Simulation summary

DFT (r2SCAN) gives a (100)-oriented Al2InSb3 surface (space group #5) (t_film = 13.3 Å) a surface formation energy of 0.55 J m⁻². DFT (r2SCAN) gives Ga2InPd2 (space group #8) a density ρ of 8.888 g/cm3, an average nearest-neighbor distance of 2.626 angstrom, a mean In–neighbor distance (6 nearest neighbors) of 2.775 angstrom and a mean Ga–neighbor distance (6 nearest neighbors) of 2.681 angstrom. hybrid DFT (HSE06) gives a (001)-oriented scheelite-type ZnSrF4 surface (t_film = 8.7 Å) an ionisation energy of 9.60 eV. DFT-PBEsol predicts that a (010)-oriented SnPbSSe surface (space group #8) (t_film = 8.5 Å) has a surface formation energy of 0.34 J m⁻². PET-OMAD-S (machine-learned potential) gives Y2LaCaC8 (space group #74) a transverse elastic wave velocity in the polycrystal of 2.953 km/s and a Debye temperature from elastic constants of 403.1 K. HSE03 predicts that the (100) surface of AgCd2AlS4 (space group I-42m) (11.5 Å film) has a calculated minimum direct band gap of 2.195 eV. DFT (r2SCAN) gives an antimony-on-tin substitution in Ba2Ir2BSn2 (space group #12) (sublattice concentration 1/8) an a of 12.43 angstrom, a unit-cell edge length b of 4.586 angstrom, a lattice parameter c of 8.154 angstrom, an average nearest-neighbor distance at the 3-coordinate dopant site of 2.641 angstrom and a per-atom volume change ΔV/V0 of 0.015 %. DFT-PBEsol predicts that a (010)-oriented Ba2SiO2S2 surface (space group #11) (t_film = 6.1 Å) has a calculated minimum direct band gap of 3.496 eV. DFT-PBEsol gives VAu8 (space group I4/mmm) (remark: not the ground state) a B0 of 169 GPa. DFT (r2SCAN) predicts that the (10-10) surface of AgCrTe2 (space group R-3m) (3.4 Å film) has an average nearest-neighbor distance of 2.628 angstrom, a slab thickness d between the centres of the outermost atoms of 4.226 angstrom and a shortest interatomic contact of 2.597 angstrom. DFT (r2SCAN) predicts that α-Sr3P2O8 (space group #166) has a volume per atom of 12.8 A^3/atom. Experimentally, it has a volume of 12.69 Å³/atom (diffraction). DFT (r2SCAN) gives AlGa3P4S12Se4 (space group P1) a hole effective mass (harmonic mean over directions) of 0.855 m₀ and an AlPS3Se–GaPS3Se mixing energy (P1 endmembers as reference) of 0.006 meV atom⁻¹. WC gives a (010)-oriented InRh2Y2 surface (space group #71) (t_film = 8.7 Å) a calculated E_gap of 0.00 eV. AM05 predicts that the (010) surface of Zr3C2O (space group C2/m) (4.9 Å film) (remark: doubtful: it includes the strain energy of another functional's geometry) has a surface formation energy of 2.56 J m⁻². DFT-PBEsol gives the (11-20) surface of MgYAu2Zn2 (space group P-3m1) (4.4 Å film) a N(E) within ~0.2 eV of EF of 0.707 states/eV per atom. HISS gives SrAsH (space group #11) a calculated minimum direct band gap of 1.694 eV and a hole effective mass (harmonic mean over directions) of 0.290 m₀.